Calculated properties

1. ordered Mg₀.₆Zn₀.₄O(010) surface (Immm), 8.5 Å film: GGA-PBEsol theoretical band gap 2.47 eV
2. Au₂K₆Si₅Ge₃ (Pm): HSE06@PBE theoretical band gap 1.23 eV
3. Al₃P₂As(112̄0) surface (P3m1), 7.9 Å film: AM05 theoretical band gap 1.25 eV
4. orthorhombic lithium gallium disulfide(010) surface, 7.9 Å film: GGA-PBEsol theoretical band gap 2.90 eV; vs experimental value: bulk LiGaS2 (orthorhombic Pna21): band gap = 4.15 eV (single crystal, optical absorption)
5. ordered In₀.₅Ga₀.₅Te(112̄0) surface (R3̄m), 6.3 Å film: MS2 theoretical band gap 0.00 eV
6. SnPbTe₂(110) surface (P4/mmm), 9.7 Å film: RPBE theoretical band gap 0.37 eV
7. GaScMgO₄(112̄0) surface (R3m), 8.2 Å film: HSE (remark: doubtful: the cells may differ in a second way, such as a distortion that only some of them made, so their differences needn't come from the stated change) theoretical band gap 4.56 eV
8. argutite (germanium(IV) oxide): PBE+D3(BJ) theoretical band gap 1.21 eV; vs experimental value: band gap = 4.68 eV (rutile, 10 K, optical absorption)